Computed values

| crystal | symmetry | case | measured | functional | remark | result |
|---|---|---|---|---|---|---|
| InScTe3 | No. 36 | -4.5% uniaxial strain along [100] | - | M08-HX | - | calculated band gap 3.3 eV |
| AgBiNa2S4 | No. 85 | P-4 order with 33% unlike pairs | - | GGA-PBEsol | - | energy relative to the I-4 order -26.44 meV/atom |
| Ti3Ag | Pm-3m | - | Ti3Ag (P4/mmm): volume 17.31 Å³/atom (diffraction) | r2SCAN meta-GGA | - | volume 17 Å³/atom |
| Cu2HgSnTe4 | Ama2 | - | - | BEEF-vdW | - | formation energy -0.1 eV/atom |
| BaFeO6S | No. 149 | - | - | r2SCAN meta-GGA | - | density 4.718 g/cm³; mean distance to the nearest neighbour 1.803 Å; lattice constant a 4.768 Å; lattice constant c 5.744 Å; mean distance from the S site to its 6 nearest neighbours 1.672 Å |
| CdHgS4Zn2 | No. 121 | +1% uniaxial strain along [001] | - | r2SCAN meta-GGA | - | energy relative to the unstrained cell 0.266 meV/atom; uniaxial stress, positive in tension 0.412 GPa |
| Mg4MnPd5 | No. 123 | - | - | MS-B86bl | not the ground state; doubtful | density of states within about 0.2 eV of the Fermi level 0.298 states/eV per atom |
| carbon diselenide (CSe2) | No. 136 | at 0.5 GPa | - | TM | doubtful | mean electron effective mass 0.88 m_e |
| BaFeO2H | P4/mmm | - | - | MACE-MPA-0 (machine-learned potential) | - | volume 13 Å³/atom |
| CrS8TiZr2 | No. 164 | - | - | MS0 | doubtful: it includes the strain energy of another functional's geometry | formation energy -1.3 eV/atom |
| C14H16N2Se6 | No. 2 | at 4 GPa | - | HISS | - | calculated smallest direct gap 1.758 eV |
| LuGeSi | Cmcm | - | - | GGA-PBEsol | - | density of states within about 0.2 eV of the Fermi level 0.358 states/eV per atom; shear modulus (Hill average) 63.53 GPa; Young's modulus (Hill average) 153.6 GPa; Poisson's ratio (Hill average) 0.209; longitudinal speed of sound in a polycrystal 4.580 km/s; transverse speed of sound in a polycrystal 2.779 km/s |